Computed values

Crystal & Symmetry & Case & Functional & Volume [Å³ per atom] & experiment \\
\hline
shandite (Ni$_{3}$Pb$_{2}$S$_{2}$) & - & - & LDA & 16.4 & volume = 17.51 Å³/atom (diffraction) \\
wurtzite BP & P63mc & - & PBE+rVV10L & 11.7 & BP (F-43m): volume = 11.77 Å³/atom (diffraction) \\
GaBNP & P3m1 & - & PBEsol & 11.7 & - \\
Si2GeSn & Pmm2 & +0.75% biaxial strain in the (001) plane & PET-OMAD-S (machine-learned potential) & 24.0 & - \\
Cd$_{3}$HgY$_{4}$ & Im-3m & - & PBEsol & 24.9 & - \\
Li$_{3}$Sb & Fm-3m & uniaxial strain ε = +1.6% along [110] & MACE-MPA-0 (machine-learned potential) & 17.8 & unstrained Li3Sb (Fm-3m): volume = 17.75 Å³/atom (diffraction) \\
wurtzite ZnO & P63mc & -0.8% biaxial strain in the (0001) plane & PET-MAD-S 1.6 (machine-learned potential) & 11.7 & unstrained ZnO (P63mc): volume = 11.90 Å³/atom (293 K, diffraction) \\
BGaP$_{2}$ & P3m1 & - & LDA & 15.5 & - \\
CuLi$_{3}$ & Pm-3m & - & PBE & 15.4 & - \\
half-Heusler NiSbSc & - & biaxially strained by +1% in the (111) plane & LDA & 18.0 & - \\
L12 Al$_{3}$Zr & - & - & PET-OMat-S (machine-learned potential) & 17.3 & Al3Zr (I4/mmm): volume = 17.28 Å³/atom (diffraction) \\
cubic perovskite F$_{3}$KMg & - & - & PBEsol & 12.7 & volume = 12.67 Å³/atom (diffraction) \\
Ti2TaRu3 & P4/mmm & - & PBEsol & 14.6 & - \\
Heusler LuPd2In & Fm-3m & - & PET-OMAD-S (machine-learned potential) & 18.1 & - \\
AlLaSi & P-6m2 & - & PET-OMAD-S (machine-learned potential) & 22.3 & - \\
dyscrasite (Ag$_{3}$Sb) & Pmm2 & - & LDA & 18.5 & volume = 18.93 Å³/atom (diffraction) \\
AlBP$_{2}$ & R3m & - & PET-MAD-S 1.6 (machine-learned potential) & 15.9 & - \\
Tl2CdCl4 & I4/mmm & - & PET-OMat-S (machine-learned potential) & 31.8 & - \\
Al$_{3}$InP$_{4}$ & P-43m & - & GFN1-xTB (tight binding) & 22.7 & - \\
rock-salt NaBr & Fm-3m & - & r2SCAN & 26.0 & volume = 26.64 Å³/atom (diffraction) \\
Ge$_{3}$Si & P-4m2 & uniaxial strain ε = +4.5% along [001] & r2SCAN & 22.6 & - \\
BiLa$_{2}$ & I4/mmm & - & r2SCAN & 34.3 & - \\
N$_{2}$NaSb & R-3m & - & PET-OMat-S+D3(BJ) (machine-learned potential) & 12.4 & - \\
Ba$_{2}$MgSe$_{6}$W & Fm-3m & - & PBEsol & 25.9 & - \\
hcp Mg & - & - & SevenNet-0 (machine-learned potential) & 23.0 & volume = 23.24 Å³/atom (diffraction) \\
AsSr & P-62m & - & PET-OMAD-S (machine-learned potential) & 29.9 & - \\
rock-salt BaS & Fm-3m & -0.75% biaxial strain in the (111) plane & PBE & 32.9 & unstrained BaS (Fm-3m): volume = 32.58 Å³/atom (diffraction) \\
Mg$_{3}$S$_{4}$Zn & P-43m & - & PET-MAD-S 1.6 (machine-learned potential) & 21.9 & - \\
hcp Re & - & - & rev-vdW-DF2 & 14.8 & volume = 14.71 Å³/atom (diffraction) \\
alpha-GeTe & - & - & PW91 & 28.0 & GeTe (Fm-3m): volume = 27.16 Å³/atom (diffraction) \\
AlBN$_{2}$ & R3m & - & PBE & 8.4 & - \\
AlGaN$_{2}$ & P4/mmm & - & PET-OMAD-S (machine-learned potential) & 8.9 & - \\